Formula, Space group, Case, Theory, Remark, Result, lab value
Na₅InO₄, "C2/m, no. 12", -, DFT-HSE06, -, E_f -1.30 eV atom⁻¹, -
Ca₂BN₂Br, "R-3m, no. 166", -, DFT-r2SCAN, -, "calculated direct gap Eg,dir 3.774 eV", -
ordered MgSi₀.₅Ge₀.₅P₀.₅Sb₁.₅, "P1, no. 1", -, HLE16, doubtful, "orientationally averaged electronic relative permittivity εr,∞ 10.60; mean long-wavelength refractive index 3.256", -
Fr₂Ga₂Sb₂O, "C2/m, no. 12", -, r2SCAN+D3(BJ)-ATM, -, volume per atom 31.4 Å³/atom, -
Cu₂PbTe₃, "Imm2, no. 44", -, DFT-r2SCAN, -, volume per atom 29.8 Å³/atom, -
ordered Cd₀.₅Zn₀.₅Se₀.₅Te₀.₅, "Cc, no. 9", -, DFT-PBEsol, -, volume per atom 27.8 Å³/atom, -
Mo4S2Se5Te, P3m1, on the lattice of Ti4S2Se5Te, rVV10, -, lowest optical phonon frequency at Γ (imaginary shown as negative) 19.46 cm⁻¹, -
Zn₂SnSe₂S₂, "C2, no. 5", -, M06-SX, -, calculated bandgap 2.63 eV, -
V3Ta2TiC6, P4mm, -, DFT-PBEsol, -, bulk modulus B 315 GPa, -
InGaBAlP₄, "Pm, no. 6", -3.6% uniaxial strain along [001], DFT-HSE06, -, longest P–X distance (X = first-shell neighbor) 2.477 Å; average strain perpendicular to the loading direction 0.996 %, -
Cd₅Al₃, "P4/mmm, no. 123", -, DFT-PBEsol, -, density of states N(E) averaged over approximately EF ± 0.2 eV 0.338 states/eV per atom, -
WRu₃N₄, "Pmm2, no. 25", -, DFT-HSE06, -, calculated bandgap 0.00 eV, -
RbCuO₂, "Cmcm, no. 63", -, TM, -, volume per atom 19.2 Å³/atom, volume 19.50 Å³/atom (diffraction)
SrIn₂SnO₆, "R-3, no. 148", -, DFT (LDA), -, volume per atom 14.9 Å³/atom, -
NbW₂MoB₄, "Amm2, no. 38", -, DFT-HSE06, -, calculated bandgap 0.00 eV, -
lanthanum(II) bromide (LaBr₂), "R3m, no. 160", "+2.4% biaxial strain in the (0001) plane, other dimensions held", optB88-vdW, -, mean Fermi speed 0.897 10⁵ m/s; strain energy 6.743 meV atom⁻¹; mean in-plane stress (negative in compression) 1.337 GPa, -